First-principles data

| Crystal | Symmetry | System | Theory | Remark | Result | measured |
|---|---|---|---|---|---|---|
| Y2BiO2(1 0 0) surface | No. 139 | 3.9 Å thin film | r2SCAN | doubtful | density of states within about 0.2 eV of the Fermi energy 0.379 states/eV per atom | - |
| C54 titanium disilicide | No. 70 | neutral point defect Si_Ti, 36-atom supercell, Si-rich conditions | r2SCAN | doubtful: it includes the strain energy of another functional's geometry | defect formation enthalpy ΔHf 3.20 eV | - |
| CdCl2 (cadmium(II) chloride) | No. 166 | neutral point defect V_Cd, 48 atoms/cell | PBE+D3(BJ) | - | net μ_spin per cell 2 Bohr magnetons; highest spin moment of any atom 0.172 Bohr magnetons | - |
| galena (lead sulphide) | No. 225 | - | rVV10+SOC | doubtful | vL (polycrystal) 3.570 km/s; polycrystalline transverse sound velocity 1.989 km/s; θD from elastic constants 219.1 K | longitudinal speed of sound = 3.77 km/s (galena), transverse speed of sound = 2.05 km/s (from the shear modulus and density), Debye temperature = 227 K (200 K, calorimetric) |
| In2AlGa5As8 | Cm | - | PET-OMat-S (machine-learned potential) | - | vL (polycrystal) 4.513 km/s; polycrystalline transverse sound velocity 2.559 km/s; θD from elastic constants 288.8 K | - |
| YSc2InN4 | No. 139 | point defect Hf_Sc, 1 out of 8 | r2SCAN+rVV10 | doubtful: it includes the strain energy of another functional's geometry | substitution energy 0.32 eV | - |
| Nb3W | No. 225 | point defect Ta_W, 1 out of 8 | PBE | - | density of states within about 0.4 eV of the Fermi energy 1.085 states/eV per atom | - |
| Cd4MgZn3Te8 | No. 119 | - | PBE+rVV10L | - | directional harmonic mean hole mass ⟨1/mh*⟩⁻¹ 0.187 mₑ | - |
| NbSeSBr2 | No. 12 | point defect As_S, 1 out of 6 | HSE06@PBE | doubtful | computed widest DOS gap near the Fermi level EF 0.980 eV | - |
| NiAs2 | - | (111) film, about 10 Å thick, with Sb for the outermost As | PBEsol | - | vacuum work function 4.50 eV | - |
| YBiTe3 | No. 160 | 2D form, layer number N = 1 | PBE+D3(BJ) | doubtful | ionization potential (IP) 6.01 eV | - |
| Pb4SnSe5(1 1 0) surface | No. 139 | 6.1 Å thin film | PBEsol | - | ionization potential (IP) 4.16 eV | - |